HfTiSnS6 in Cm was studied in PET-MAD-S 1.6+D3(BJ) (machine-learned potential), where its K0 equals 36 GPa.
Mn2Pd3AgAu5 in Cm was studied in PET-OMat-S (machine-learned potential), where its K0 equals 128 GPa.
CaSn3GeO9 in C2 was studied in MACE-MPA-0 (machine-learned potential), where its K0 equals 88 GPa.
Fr2GeP2 in Ibam, orthorhombic was studied in HSEsol, where its K0 equals 20 GPa.
TiV3Rh4 in I4/mmm, tetragonal was studied in MACE-MPA-0 (machine-learned potential), where its K0 equals 202 GPa.
Zr4AuGa in P4/mcc, tetragonal was studied in PET-OMat-S (machine-learned potential), where its K0 equals 103 GPa.
Cd2Hg2S3Se in Pm was studied in SevenNet-l3i5 (machine-learned potential), where its K0 equals 50 GPa.
Within MACE-MPA-0 (machine-learned potential), Nb10CuRh in C2/m, monoclinic is found to have a K0 of 185 GPa.
VAgAl2 in P4/mmm, tetragonal was studied in GGA-PBEsol, where its K0 equals 130 GPa.
Sc4CBiPb in Cmcm, orthorhombic was studied in PET-OMat-S (machine-learned potential), where its K0 equals 71 GPa.
MgNi4P2 in R-3m, rhombohedral was studied in GGA-PBEsol, where its K0 equals 129 GPa.
TaZn in P4/nmm, tetragonal was studied in GGA-PBEsol, where its K0 equals 142 GPa.
In3Ga2P5 in I-4m2, tetragonal was studied in GGA-PBEsol, where its K0 equals 73 GPa.
Ba2PdSn6 in P-3m1, trigonal was studied in GGA-PBEsol, where its K0 equals 44 GPa.
Ba2SiTeS3 in Cc, monoclinic was studied in PET-OMat-S (machine-learned potential), where its K0 equals 28 GPa.
Within EAM (force field), CoPd4Ni4 in I4/mmm, tetragonal is found to have a K0 of 160 GPa.
Within HSE, PdPtIn2 in P4/mmm is found to have a K0 of 145 GPa.
Ge5SeS5 in P1, triclinic was studied in PET-OMat-S (machine-learned potential), where its K0 equals 31 GPa.
Ta2RuNiSn2 in I-42d, tetragonal was studied in HSE, where its K0 equals 177 GPa.
BaRhO6I in P312, trigonal was studied in GGA-PBEsol, where its K0 equals 99 GPa.
Ag5In in R32, rhombohedral was studied in SevenNet-l3i5 (machine-learned potential), where its K0 equals 83 GPa.
Within r²SCAN, Y3ScAl4 in Im-3m, cubic is found to have a K0 of 69 GPa.
TiNb3Mo4 in Pmmm, orthorhombic was studied in GGA-PBEsol, where its K0 equals 220 GPa.
Within GGA-PBEsol, La2C2N4ClF in Pm, monoclinic is found to have a K0 of 80 GPa.
Within r²SCAN, Sc4C3 in I-43d, cubic is found to have a K0 of 119 GPa. In experiments on it, the bulk modulus is 157 GPa.
Within GGA-PBEsol, plutonium oxyfluoride in P4/nmm, tetragonal is found to have a K0 of 131 GPa.
Within r²SCAN, TiRuIrSn in Imm2, orthorhombic is found to have a K0 of 228 GPa.
Within r²SCAN, ZrTiAs in I4/mmm, tetragonal is found to have a K0 of 145 GPa.
Within GGA-PBEsol, Cs2MgSnS4 in I-42m, tetragonal is found to have a K0 of 24 GPa.
V6Fe7 in R-3m, rhombohedral was studied in GGA-PBEsol (remark: doubtful), where its K0 equals 241 GPa.
Within HSE, BaSrCaLaTe4 in P2/m, monoclinic is found to have a K0 of 40 GPa.
Al2In4N5As in Cm, monoclinic was studied in MACE-MPA-0 (machine-learned potential), where its K0 equals 119 GPa.